Computed values

InMgPt2 (space group I4/mmm)
functional: DFT-r2SCAN
V/N: 16.5 Å³/atom

Cd2HgSeTe2 (space group Cm)
functional: Stillinger-Weber (force field)
V/N: 31.7 Å³/atom

lithium niobite (LiNbO2)
functional: r²SCAN+D3(BJ)-ATM
V/N: 9.4 Å³/atom
experiment: volume = 9.66 Å³/atom (diffraction)

InIr3V2 (space group P4/mmm)
functional: DFT-r2SCAN
V/N: 14.7 Å³/atom

Sc3SnTe2 (space group Immm)
functional: PET-OMAD-S (machine-learned potential)
V/N: 24.5 Å³/atom

Ag6AsPS8 (space group Pm)
functional: DFT-r2SCAN
V/N: 22.0 Å³/atom

CsSrAs (space group P4/nmm)
functional: PET-OMAD-S (machine-learned potential)
V/N: 39.8 Å³/atom

AsGa3In3P3Sb2 (space group Cm)
functional: PET-MAD-S 1.6 (machine-learned potential)
V/N: 26.0 Å³/atom

BeCdS3Zn (space group Cm)
functional: DFT-PBEsol
V/N: 19.1 Å³/atom

N2SeTeZr4 (space group P-6m2)
functional: AM05
V/N: 16.3 Å³/atom

C3GeSi6 (space group R3m)
functional: DFT-PBEsol
V/N: 13.8 Å³/atom

Br3Cs (space group P-1)
functional: B1WC
V/N: 47.3 Å³/atom